DFT results

[r²SCAN] SrVS₃ (space group Cmc2₁): calculated band-gap energy = 0.00 eV
[HSE12s] Co₃Si (space group Pm3̄m), spin-restricted: calculated band-gap energy = 0.00 eV [experimental value: Co3Si (phase not stated): band gap 0 eV (metallic, no gap)]
[r²SCAN] Nb3Co4Al (space group P4/mmm): calculated band-gap energy = 0.00 eV
[AM05] LaTiNi₂Ge₂ (space group P3̄m1), +2% isotropic strain within the (0001) plane: calculated band-gap energy = 0.00 eV
[mBJ] Mg₆SSeTe₄ (space group P3m1), shear strain of +3.38% between the [0001] and [112̄0] directions: calculated band-gap energy = 2.91 eV
[GGA-PBEsol] petzite (Ag₃AuTe₂): calculated band-gap energy = 0.00 eV [experimental value: band gap 0.58 eV (cubic petzite, powder, 300 K, UV-Vis-NIR diffuse reflectance)]
[HSE] chalcopyrite magnesium germanium arsenide, +2.4% isotropic strain within the (100) plane: calculated band-gap energy = 1.39 eV
[LC-ωPBE] Li2HgSnS2Te2 (space group C2): calculated band-gap energy = 6.37 eV
[r²SCAN] Al₂Se₃S₂ (space group Cm), -1% strain applied along the [010] axis: calculated band-gap energy = 1.99 eV
[HSE] Ga₆AlN₂As₅ (space group Cm), lattice fixed to that of Ga₆AlN₂P₅: calculated band-gap energy = 1.13 eV
[TM] In2TiTe3 (space group P21/m): calculated band-gap energy = 0.00 eV
[HSEsol] Ru₂VO₆ (space group P4₂/mnm): calculated band-gap energy = 0.00 eV
[r²SCAN] Sr₂Fe₃O₅ (space group Cmmm), spin-restricted: calculated band-gap energy = 0.00 eV
[HISS] ordered Zn₀.₆Hg₀.₄S₀.₂Te₀.₈ (space group R3m): calculated band-gap energy = 0.92 eV
[B1WC] C₈H₉NOTe (space group P1̄), pressure: 1.5 GPa: calculated band-gap energy = 3.39 eV
[DFT-LDA] Ti5CrMn6 (space group Immm), at 10 GPa: calculated band-gap energy = 0.00 eV
[r²SCAN] La₄Rh₂Cu₃Au (space group Cm), +2% isotropic strain within the (001) plane: calculated band-gap energy = 0.00 eV
[r2SCAN+rVV10] TaCoS₅ (space group Cmcm): calculated band-gap energy = 0.00 eV
[r²SCAN] ordered Mn₃Si₀.₅Ge₀.₅C (space group I4̄2m), +1% isotropic strain within the (001) plane: calculated band-gap energy = 0.00 eV
[HSE] NiPtAg₄Cu₁₀ (space group Pm), -3% strain applied along the [001] axis: calculated band-gap energy = 0.00 eV
[PBE0-1/3] Ga₃Se₂S (space group P3m1): calculated band-gap energy = 3.12 eV
[HSEsol] Au₃Cu₂ (space group P3̄m1), +3.6% strain applied along the [112̄0] axis: calculated band-gap energy = 0.00 eV
[r2SCANh] BaSP₂O₈ (space group C2/m): calculated band-gap energy = 3.53 eV
[GGA-PBEsol] β-SnS (space group Cmcm), +2% biaxial strain in the (001) plane: calculated band-gap energy = 0.00 eV [experimental value: unstrained SnS (orthorhombic (GeS-type, Pnma)): band gap 1.16 eV (single crystal, 20 K, x-polarised optical absorption)]